Formula; Symmetry; System; Method; Remark; Result; measured
Y2PtIn; P4/mmm; -; PET-OMAD-S (machine-learned potential); -; volume 23 Å³/atom; -
CdZnGa4O8; R3m; -; PBEsol; -; bulk modulus 176 GPa; -
Cs2Sb2STe2Se; P1; -; HSE06; -; mean electron effective mass 0.69 m_e; -
Cs3Br2Cl; Cmcm; -; PBEsol; -; calculated smallest direct gap 4.342 eV; -
GaTaO4; C2/m; -; DSH; -; calculated smallest direct gap 7.577 eV; -
InGaAl2N4; R3m; -; PBE0; -; calculated band gap 2.9 eV; -
ordered Mg0.6Zn0.4Te; I-4m2; +0.75% uniaxial strain along [001]; PBEsol; -; volume 31 Å³/atom; -
MgYCuAsP; Cm; -; MACE-MPA-0 (machine-learned potential); -; "transverse speed of sound in a polycrystal 2.874 km/s; elastic Debye temperature 349.9 K"; -
V2Pd; C2/m; -; r²SCAN; -; density of states within about 0.4 eV of the Fermi level 0.997 states/eV per atom; -
vacancy-ordered double perovskite Rb2SnCl6; Fm-3m; +1% uniaxial strain along [001]; r2SCAN+D3(BJ); -; volume 28 Å³/atom; unstrained Rb2SnCl6 (Fm-3m): volume 28.94 Å³/atom (diffraction)
bcc Ba; -; +3% biaxial strain in the (001) plane; mBEEF; -; volume 69 Å³/atom; unstrained Ba (Im-3m): volume 62.50 Å³/atom (5 K, diffraction)
TaNb2C3; P-62c; -; LDA; doubtful: it includes the strain energy of another functional's geometry; energy of mixing from TaC and NbC in the P-62m structure -14.00 meV/atom; -